Computed values

Compound; Space group; System; experimental value; Theory; Remark; Result
monoclinic ordered Hf0.5Zr0.5PtS3Se; Cm, no. 8; -; -; r²SCAN+D3(BJ); -; "mean distance from Zr to its 6 nearest neighbours 2.558 Å; mean distance from Hf to its 6 nearest neighbours 2.538 Å"
AgZrZn2; P4/mmm; -; -; r²SCAN+SOC; -; calculated band gap 0.00 eV
Mg2ScTaO6; R3; +1.5% biaxial strain in the (0001) plane; -; PBEsol; -; volume 11.2 Å³ per atom
rhombohedral PdNi2Ge4; R-3m, no. 166; -; -; GAM; -; density of states within about 0.2 eV of the Fermi level 0.352 states/eV per atom
Y2Co2In; Immm; -; -; HISS; doubtful: the cell isn't fully relaxed; "density of states within about 0.2 eV of the Fermi level 0.388 states/eV per atom; spin polarisation near the Fermi level -21.61 %; largest spin moment on one atom 1.805 μB"
CuSnS3; R-3; -1.5% uniaxial strain along [0001]; -; rVV10; -; volume 21.4 Å³ per atom
rhombohedral In2Al3N4As; R3m, no. 160; -; -; MN15-L; -; density of states within about 0.2 eV of the Fermi level 0.110 states/eV per atom
cubic TiRhCuPb; F-43m, no. 216; -; -; PBEsol; -; calculated band gap 0.00 eV
rhombohedral Pb2SnBr6; R-3m, no. 166; external pressure of 2 GPa; -; r²SCAN+rVV10; -; volume 31.8 Å³ per atom
Au2NiIn; I-4m2; -; -; PBEsol; -; phonon-limited resistivity at 300 K 11.1 μΩ cm
hexagonal Lu3Y2GaN6; P-6m2, no. 187; -; -; LDA; doubtful: it includes the strain energy of another functional's geometry; formation energy -1.64 eV per atom
rhombohedral YScSe2; R3m, no. 160; -; -; HSE06; -; formation energy -1.88 eV per atom
rhombohedral Mg2PtZn3; R-3m, no. 166; -; -; PET-OMat-S (machine-learned potential); without LO-TO splitting; highest zone-center phonon 288 cm⁻¹
tetragonal LaRhP; I4_1md, no. 109; -; -; MN12-L; -; density of states within about 0.2 eV of the Fermi level 0.505 states/eV per atom
monoclinic IrSiS; P2_1/c, no. 14; -; -; GAM; doubtful; electron effective mass 0.57 electron masses
cubic MgO; F-43m, no. 216; -; MgO (Fm-3m): volume = 9.28 Å³/atom (77 K, diffraction); PET-MAD-S 1.6 (machine-learned potential); -; volume 11.9 Å³ per atom